Computed values

PBEsol predicts that trigonal CoNiCu (space group P3m1) has a cell volume per atom of 10.7 Å^3/atom. PET-OMat-S (machine-learned potential) gives Ge3Si3N8 (space group C2) (-1.5% uniaxial strain along [001]) a cell volume per atom of 10.6 Å^3/atom. PET-OMAD-S+D3(BJ) (machine-learned potential) predicts that In2GaAl2N5 (space group R3m) (+1.2% biaxial strain in the (0001) plane) has a cell volume per atom of 12.6 Å^3/atom. PBE+D3(BJ) predicts that Sc2Bi2As3Br3 (space group C2/m) has a cell volume per atom of 27.2 Å^3/atom. LDA gives trigonal B₂NP (space group P3m1) a cell volume per atom of 8.5 Å^3/atom. PBEsol predicts that trigonal SrCa₂F₆ (space group P3̄m1) (-1.2% biaxial strain in the (0001) plane) has a cell volume per atom of 14.0 Å^3/atom. When NiSi2 (Fm-3m) is measured, the volume is 13.17 Å³/atom (diffraction). PBEsol gives cubic nickel disilicide (space group Fm3̄m) a cell volume per atom of 13.0 Å^3/atom. LDA predicts that cubic La₃Pb (space group Pm3̄m) has a cell volume per atom of 30.9 Å^3/atom. PET-OMAD-S+D3(BJ) (machine-learned potential) gives rhombohedral LaYGeI₂ (space group R3m) (+1% biaxial strain in the (0001) plane) a cell volume per atom of 31.8 Å^3/atom. PBEsol predicts that hexagonal ScTi₆Ta (space group P6̄m2) has a cell volume per atom of 17.5 Å^3/atom. r²SCAN predicts that tetragonal YSc₄N₅ (space group I4/m) has a cell volume per atom of 12.1 Å^3/atom. PBEsol predicts that tetragonal Cs₂PbSnCl₆ (space group P4/m) (-3% uniaxial strain along [110]) has a cell volume per atom of 33.0 Å^3/atom. r²SCAN predicts that Y2InN3 (space group P-3m1) (at 10 GPa) has a cell volume per atom of 13.2 Å^3/atom. r²SCAN predicts that monoclinic Nb₃AsP₂ (space group Cm) (+2% biaxial strain in the (010) plane) has a cell volume per atom of 16.8 Å^3/atom. Experimentally, In (I4/mmm) has a volume of 25.49 Å³/atom (diffraction). LDA gives tetragonal indium (space group I4₁/amd) a cell volume per atom of 25.6 Å^3/atom. PBE predicts that orthorhombic Na₄SbNbAs₄ (space group I222) has a cell volume per atom of 29.0 Å^3/atom.